Computed values

Formula & Symmetry & Theory & Atomic volume [Å³/atom] & lab value \\
\hline
orthorhombic ordered ScCu$_{2}$Al$_{2.5}$Ga$_{0.5}$ & Cmmm, no. 65 & DFT-PBEsol & 15.4 & - \\
orthorhombic InTe & Pnnm, no. 58 & DFT-PBEsol & 29.0 & InTe (Fm-3m): volume 29.22 Å³/atom (diffraction) \\
monoclinic Pd$_{2}$Au$_{8}$Al & C2/m, no. 12 & DFT-PBEsol & 16.3 & - \\
tetragonal MgYScPd$_{3}$ & I4/mmm, no. 139 & DFT-PBEsol & 18.0 & - \\